{"formula": "hexagonal GaP", "case": "at 1.5 GPa", "xc": "DFT-PBEsol", "cell volume per atom [Å^3/atom]": 20, "measured": "GaP (F-43m) at ambient pressure: volume = 20.24 Å³/atom (diffraction)"}
{"formula": "Ba3Ca3Bi2SbH3", "sg": "R32, No. 155", "case": "at 8 GPa", "xc": "DFT-PBEsol", "remark": "without LO-TO splitting", "maximum zone-center phonon frequency (no LO-TO splitting) [cm-1]": 1219}